{"formula": "Bi2Ga2InSb", "sg": "P3m1", "xc": "vdW-DF-cx", "density of states within about 0.2 eV of the Fermi level [states/eV per atom]": 0.070}
{"formula": "half-Heusler CuMgSb", "case": "(001)-plane biaxial strain: -0.75%", "xc": "WC", "density of states within about 0.2 eV of the Fermi level [states/eV per atom]": 0.139}
{"formula": "Hf4N5Zr", "sg": "R-3m", "case": "at 15 gigapascals", "xc": "PW91", "density of states within about 0.2 eV of the Fermi level [states/eV per atom]": 0.311}
{"formula": "vanadium nitride (VN)", "sg": "Fm-3m", "case": "at the lattice parameters of NbN", "xc": "r²SCAN", "density of states within about 0.2 eV of the Fermi level [states/eV per atom]": 1.096, "mean Fermi velocity [10⁵ m/s]": 1.948, "spin polarisation near the Fermi level [%]": 85.74, "largest spin moment on one atom [μB]": 1.746}
{"formula": "face-centered cubic palladium", "lab value": "shear modulus 48.1 GPa (293 K), Young's modulus 112 GPa, C44 71.37 GPa (single crystal, 293 K, ultrasonic), transverse speed of sound 1900 m/s (fcc)", "xc": "GGA-PBE", "density of states within about 0.2 eV of the Fermi level [states/eV per atom]": 2.230, "mean Fermi velocity [10⁵ m/s]": 2.754, "shear modulus (Hill average) [GPa]": 43.28, "Young's modulus (Hill average) [GPa]": 119.6, "elastic constant C44 [GPa]": 63.67, "transverse speed of sound in a polycrystal [km/s]": 1.937}
{"formula": "cubic perovskite SRO", "lab value": "SrRuO3 (Pnma): ordered moment 1.4 μB (for Ru, at a low temperature, by neutron diffraction, on a powder)", "xc": "GGA-PBEsol", "remark": "not the ground state", "density of states within about 0.2 eV of the Fermi level [states/eV per atom]": 0.569, "spin polarisation near the Fermi level [%]": 7.47, "largest spin moment on one atom [μB]": 1.038}
{"formula": "Ge3Pt4Si", "sg": "Pm", "case": "(100)-plane biaxial strain: +3%", "xc": "rSCAN", "density of states within about 0.2 eV of the Fermi level [states/eV per atom]": 0.305, "energy relative to the unstrained cell [meV/atom]": 18.55, "mean in-plane stress, positive in tension [GPa]": 5.856}
{"formula": "CCr2N3Ta2", "sg": "C2/m", "xc": "GGA-PBEsol", "density of states within about 0.2 eV of the Fermi level [states/eV per atom]": 0.373}